First-principles data

Compound & Symmetry & Theory & Bulk modulus [GPa] & measured \\
\hline
CeCoIn5 & P4/mmm & r2SCAN+D4 & 68 & bulk modulus 78.2 GPa (tetragonal HoCoGa5 type, powder, 295 K, high-pressure x-ray diffraction) \\
η-TiNi3 & P63/mmc & revTPSS & 223 & - \\
CoSb3 & Im-3 & rVV10 & 78 & bulk modulus 95 GPa (skutterudite (CoAs3 type), powder, high-pressure XRD) \\
C14 TiCr2 & P63/mmc & RPBE & 186 & bulk modulus 159 GPa (C14) \\
Mg7Si4O14(OH)2 & C2 & r2SCAN+rVV10 & 151 & Mg1.75SiH0.5O4 (alloy, hydrous wadsleyite, Imma): bulk modulus 153 GPa (single crystal, 298 K, K0' fixed at 4, X-ray diffraction) \\
indium niobate & P2/c & r2SCAN, Reuss's bound at 300 K & 177 & bulk modulus 179 GPa (wolframite) \\
MnV2O4 & Fd-3m & r2SCAN+U & 175 & - \\
Re2P & Pnma & BEEF-vdW & 295 & bulk modulus 304 GPa (powder) \\
FeGe(OH)6 & P1 & B3LYP & 73 & FeGe(OH)6 (tetragonal stottite, P42/n): bulk modulus 78.4 GPa (single crystal, 300 K, high-pressure single-crystal X-ray diffraction) \\
Ti2CS & P63/mmc & AM05 & 196 & bulk modulus 191 GPa (powder, synchrotron X-ray diffraction in a diamond anvil cell to 47 GPa) \\
K2Hg(CN)4 & Fd-3m & r2SCAN+D4 & 18 & - \\
Ba4Ru3O10 & Cmce & PET-OMat, Reuss's bound at 300 K, on a structure that the potential relaxed and DFT didn't & 86 & bulk modulus 113.3 GPa (X-ray diffraction to 5.4 GPa) \\
portlandite slaked lime & - & HSEsol & 37 & bulk modulus 37.8 GPa (powder, static compression) \\
skutterudite PrRu4P12 & - & PBE0 & 187 & bulk modulus 207 GPa (give or take 12, at room temperature, by x-ray diffraction under pressure, on a powder) \\
inyoite (CaB3O3(OH)5·4H2O) & - & PBE+D3 & 33 & - \\
Pt & Fm-3m & RPBE & 230 & bulk modulus 275.3 GPa \\